DFT results

HfTiO4 [C2/m], (100) surface, 5.1 Å film
functional: r2SCAN+rVV10
calculated minimum direct energy gap: 3.381 eV

4H-GaSe, atomically thin sheet, 4 layers thick
functional: PBE0@PBE
calculated minimum direct energy gap: 2.634 eV
experimental value: GaSe (P63mc): band gap = 3.5 eV (film, 1 layer, 77 K, scanning tunnelling spectroscopy)

B₂NP [P3m1]
functional: hybrid DFT (HSE06)
calculated minimum direct energy gap: 1.835 eV

ordered Mg₀.₅Zn₀.₅Se [P3m1]
functional: PBE+D4
calculated minimum direct energy gap: 1.625 eV

Y₃AlN₄ (yttrium aluminum nitride) [R3̄m], (112̄0) face, film thickness 6.7 Å
functional: HSEsol
calculated minimum direct energy gap: 1.860 eV

cinnabar-type HgSe
functional: hybrid DFT (HSE06)
calculated minimum direct energy gap: 1.325 eV
experimental value: HgSe (F-43m): band gap = 0.0 eV (zero-gap material)

BeSSe₂Zn₂ [P3m1], (112̄0) face, film thickness 5.7 Å
functional: DFT (r2SCAN)
calculated minimum direct energy gap: 2.765 eV

Bi₂GeSeTe₃ [R3m], atomically thin sheet, 1 ML
functional: hybrid DFT (HSE06)
remark: doubtful: the step to a band edge, which was taken from another method's bands, may not hold here
calculated minimum direct energy gap: 0.779 eV

ordered Mg₀.₅Zn₀.₅Te [R3m], (112̄0) face, film thickness 8.8 Å
functional: PBE0@PBE
calculated minimum direct energy gap: 3.631 eV

Janus PtSSe [P3m1], atomically thin sheet, 2 layers thick
functional: DFT-PBEsol
calculated minimum direct energy gap: 0.898 eV

Ge₃SSeTe [P3m1]
functional: r2SCAN+rVV10
calculated minimum direct energy gap: 0.609 eV

CdSiAs2 [R3m], (11-20) surface, 8.3 Å film
functional: DFT-PBE
calculated minimum direct energy gap: 0.523 eV
experimental value: bulk CdSiAs2 (chalcopyrite, I-42d): band gap = 1.55 eV

orthorhombic GeS [Pnma], atomically thin sheet, 1 ML
functional: DFT (LDA)
calculated minimum direct energy gap: 1.484 eV
experimental value: bulk GeS (Pnma): smallest direct gap = 1.7 eV (single crystal, 20 K, photoreflectance)

3R-CuInO₂, (112̄0) face, film thickness 6.7 Å
functional: HSE06+D3(BJ)
calculated minimum direct energy gap: 1.442 eV

ordered CdS₀.₅Se₀.₅ [R3̄m], (112̄0) face, film thickness 7.8 Å
functional: DFT-PBE
calculated minimum direct energy gap: 0.173 eV

ordered W₀.₅Mo₀.₅Se₂ [C2/m], atomically thin sheet, 2 layers thick
functional: DFT-PBEsol
calculated minimum direct energy gap: 1.306 eV
experimental value: bulk W0.5Mo0.5Se2 (alloy, P63/mmc): smallest direct gap = 1.56 eV (optical absorption at room temperature)

ordered WS₁.₇₅Te₀.₂₅ [Cm]
functional: HSE06@PBE
calculated minimum direct energy gap: 1.935 eV

γ-InSe, atomically thin sheet, 1 ML
functional: optB88-vdW
calculated minimum direct energy gap: 1.629 eV
experimental value: bulk InSe (rhombohedral, R3m): smallest direct gap = 1.35 eV

Al2GaPAs2 [Imm2], (100) surface, 9.9 Å film
functional: HSE06@PBE
calculated minimum direct energy gap: 1.932 eV

YIn₂GaN₄ (yttrium indium gallium nitride) [Cm], (010) face, film thickness 7.1 Å
functional: DFT-PBE
calculated minimum direct energy gap: 0.912 eV

ordered Ga₀.₄Al₀.₆Sb [Cm], (010) face, film thickness 8.8 Å
functional: DFT-PBE
calculated minimum direct energy gap: 0.942 eV

trigonal Te
functional: revPBE
calculated minimum direct energy gap: 0.229 eV
experimental value: band gap = 0.33 eV

AlSb, (11-20) film, about 11 Å thick, with As for the outermost Sb
functional: DFT-PBEsol
calculated minimum direct energy gap: 1.325 eV

ordered Ge₀.₂₅Si₀.₇₅ [Pmn2₁], (100) face, 3.9 Å thick hydrogen-passivated film
functional: SCAN
calculated minimum direct energy gap: 3.548 eV

RbTlO (rubidium thallium oxide) [P4/nmm], (100) face, film thickness 5.1 Å
functional: DFT-PBEsol
calculated minimum direct energy gap: 1.579 eV

SSeW [P3̄m1], atomically thin sheet, 1 ML
functional: PBE+D3(BJ)
calculated minimum direct energy gap: 1.813 eV
experimental value: SSeW (alloy, P63/mmc): optical gap = 1.77 eV (1 layer, micro-photoluminescence peak)

ordered SnS₀.₅Te₀.₅ [Cm], (010) face, film thickness 8.5 Å
functional: HSE06@PBE
calculated minimum direct energy gap: 1.165 eV

diamond-cubic Ge [Fd-3m], (111) surface, 13.3 Å film, hydrogen-capped
functional: DFT-PBE
calculated minimum direct energy gap: 0.259 eV

MoSSe [P3̄m1], atomically thin sheet, 4 layers thick
functional: HSE06@PBE
calculated minimum direct energy gap: 2.236 eV

ordered Cd₀.₇₅Hg₀.₂₅Te [Cm], (010) face, film thickness 9.2 Å
functional: DFT-PBEsol
calculated minimum direct energy gap: 1.359 eV
experimental value: Cd0.75Hg0.25Te (alloy, F-43m): optical gap = 1.03 eV (film, electrodeposited, annealed at 300 C, optical absorption)

AsIn₆P₅ [Cm]
functional: DFT-PBE
calculated minimum direct energy gap: 0.503 eV

CuAlTe2 [R-3m], (11-20) surface, 4.0 Å film
functional: DFT-PBE
calculated minimum direct energy gap: 2.023 eV
experimental value: bulk CuAlTe2 (I-42d): band gap = 2.06 eV (approximate)